Within PBEsol, Sr$_{2}$ZrTiO$_{6}$ [Pmm2, no. 25] (at 4 GPa) is found to have an average volume per atom of 12.8 A^3/atom.
ZnTe (zinc telluride) was studied in PBE+D3, where its average volume per atom equals 29.3 A^3/atom. In experiments on it, the volume is 28.08 Å³/atom (diffraction).
Within PET-MAD-S 1.6+D3(BJ) (machine-learned potential), Au$_{2}$GaAlS$_{4}$ [I$\bar{4}$, no. 82] is found to have an average volume per atom of 20.6 A^3/atom.
TiAl (titanium monoaluminide) [P$\bar{6}$m2, no. 187] (+1% biaxial strain in the (0001) plane) was studied in PET-OMat-S (machine-learned potential), where its average volume per atom equals 16.9 A^3/atom.
PbCdSSe [R3m] (-2% uniaxial strain along [0001]) was studied in PBEsol, where its average volume per atom equals 23.7 A^3/atom.
TiTaO4 [I-4m2] was studied in PBE, where its average volume per atom equals 12.7 A^3/atom.
Zr$_{4}$In$_{2}$BO [P$\bar{3}$m1, no. 164] (at 2 GPa) was studied in PBEsol, where its average volume per atom equals 17.9 A^3/atom.
HfZrTiGeO$_{8}$ [I$\bar{4}$, no. 82] (-1.5% uniaxial strain along [001]) was studied in PBEsol, where its average volume per atom equals 10.4 A^3/atom.
HgP$_{2}$ [P4$_{3}$2$_{1}$2, no. 96] was studied in PBEsol, where its average volume per atom equals 22.6 A^3/atom.
Within r2SCAN, HfSn$_{3}$O$_{8}$ [Cmmm, no. 65] (at 1.5 GPa) is found to have an average volume per atom of 10.8 A^3/atom.
HfZrGe$_{2}$O$_{8}$ [P2, no. 3] was studied in r2SCAN, where its average volume per atom equals 10.7 A^3/atom.
Within PBE, Ca$_{3}$BAsO$_{3}$ [P6$_{3}$/mmc, no. 194] is found to have an average volume per atom of 17.2 A^3/atom.
B2 IrAl (at 4 GPa) was studied in r2SCAN, where its average volume per atom equals 13.2 A^3/atom.
SiGeO$_{4}$ [P2$_{1}$/c, no. 14] (+2.25% biaxial strain in the (001) plane) was studied in PET-OMat-S (machine-learned potential), where its average volume per atom equals 9.2 A^3/atom.
Within RPBE+D3, B$_{4}$N$_{3}$Sb [P$\bar{6}$m2, no. 187] is found to have an average volume per atom of 13.2 A^3/atom.
Within PBE, ZnPtO3 [Cmcm] (at 4 GPa) is found to have an average volume per atom of 10.4 A^3/atom.
CdBe$_{4}$Se$_{5}$ [I$\bar{4}$m2, no. 119] was studied in SevenNet-0+D3(BJ) (machine-learned potential), where its average volume per atom equals 18.8 A^3/atom.
Within PET-OMAD-S (machine-learned potential), WMo [P2/m, no. 10] (+1% biaxial strain in the (001) plane) is found to have an average volume per atom of 15.7 A^3/atom.
Ta$_{3}$WC$_{4}$ [R$\bar{3}$m, no. 166] (at 10 GPa) was studied in PBEsol, where its average volume per atom equals 10.5 A^3/atom.
InAlSeTe [P3m1, no. 156] (+0.8% biaxial strain in the (0001) plane) was studied in LDA, where its average volume per atom equals 29.4 A^3/atom.
HfZr$_{3}$N$_{4}$ [P4/mmm, no. 123] (-1.2% biaxial strain in the (001) plane) was studied in PET-MAD-S 1.6 (machine-learned potential), where its average volume per atom equals 11.8 A^3/atom.
SiGe$_{3}$ [P3m1, no. 156] was studied in LDA, where its average volume per atom equals 21.4 A^3/atom.
Within Stillinger-Weber (force field), Hg$_{2}$STe [R3m, no. 160] is found to have an average volume per atom of 29.0 A^3/atom.
Within optB86b-vdW, bcc titanium is found to have an average volume per atom of 16.7 A^3/atom. Measurements on it find a volume of 17.68 Å³/atom (298 K, diffraction).